Calculated properties

V3MoC4 in I4/mmm by PBEsol → min. optical phonon freq. at Γ (imag. as negative) 216.3 cm-1
Pb3Zn2Se2Te3 in Immm by MACE-MPA-0 (machine-learned potential) → min. optical phonon freq. at Γ (imag. as negative) -116.9 cm-1
MgZn3Se4 in P-43m by PBEsol → min. optical phonon freq. at Γ (imag. as negative) 66.04 cm-1, average ε_∞ 6.649, orientationally averaged refractive index in the long-wavelength limit 2.579, Δn (n_e − n_o) 0.000
tetragonal BaTiO3 in P4mm by PBEsol → min. optical phonon freq. at Γ (imag. as negative) -109.6 cm-1, average ε_∞ 6.201, orientationally averaged refractive index in the long-wavelength limit 2.490, Δn (n_e − n_o) -0.144; vs experimental value: electronic permittivity 5.3 (tetragonal perovskite, single crystal, ellipsometry), refractive index 2.4 (average), size of the birefringence 0.072 (tetragonal, single crystal, at 546.1 nm)
Sc3Pt2Ag in P4/mmm by PBEsol → min. optical phonon freq. at Γ (imag. as negative) 63.03 cm-1
ReCo3 in P63/mmc by r2SCAN (remark: doubtful) → min. optical phonon freq. at Γ (imag. as negative) 109.4 cm-1
Ca4NiCu3 in Pmm2 by PET-OMat-S (machine-learned potential) → min. optical phonon freq. at Γ (imag. as negative) 59.20 cm-1
PtV2S6 in C2/m by rVV10 → min. optical phonon freq. at Γ (imag. as negative) 76.34 cm-1
Fe2B3 in Cmcm by MACE-MPA-0 (machine-learned potential) → min. optical phonon freq. at Γ (imag. as negative) -40.26 cm-1
Co4Fe5Ni in P2/m by EAM (force field) (remark: doubtful) → min. optical phonon freq. at Γ (imag. as negative) 46.96 cm-1
InF3 in R-3c by PBEsol → min. optical phonon freq. at Γ (imag. as negative) 109.8 cm-1, average ε_∞ 2.344, orientationally averaged refractive index in the long-wavelength limit 1.531, Δn (n_e − n_o) 0.017; vs experimental value: refractive index 1.453 (at 589 nm)
C8H10ClN3O in P-1 by PET-OMAD-S+D3(BJ) (machine-learned potential) (remark: doubtful: it relaxed to a cell whose proportions differ from the given one's by over 8%) → min. optical phonon freq. at Γ (imag. as negative) 49.55 cm-1
HgGaSbTe in R3m by SG4 → min. optical phonon freq. at Γ (imag. as negative) 25.50 cm-1
LaAu2AgGa2 in P-3m1 by PET-OMat-S (machine-learned potential) → min. optical phonon freq. at Γ (imag. as negative) 45.07 cm-1
NiCu4 in I4/mmm by PET-OMat-S (machine-learned potential) → min. optical phonon freq. at Γ (imag. as negative) 109.6 cm-1
Cs2Li4WO6 in P-3m1 by PET-OMat-S (machine-learned potential) → min. optical phonon freq. at Γ (imag. as negative) -92.51 cm-1
TaNbC2 in P-6m2 by r2SCAN → min. optical phonon freq. at Γ (imag. as negative) 153.2 cm-1
GaBN2 in P3m1 by LDA → min. optical phonon freq. at Γ (imag. as negative) 265.9 cm-1
CuNi5Al2 in I4/mmm by PET-OMat-S (machine-learned potential) → min. optical phonon freq. at Γ (imag. as negative) 120.6 cm-1
HfMo2N2 in Immm by PET-OMAD-S (machine-learned potential) → min. optical phonon freq. at Γ (imag. as negative) 89.15 cm-1
PtTl2F6 in P-3m1 by LDA → min. optical phonon freq. at Γ (imag. as negative) 54.50 cm-1
In2Li2SrP2 in R-3m by MACE-MPA-0 (machine-learned potential) → min. optical phonon freq. at Γ (imag. as negative) 40.67 cm-1
TiTa4Fe5 in P4/mmm by PBEsol → min. optical phonon freq. at Γ (imag. as negative) 47.73 cm-1
Ru2Cu3PtAl6 in P4/mmm by PBEsol → min. optical phonon freq. at Γ (imag. as negative) 59.19 cm-1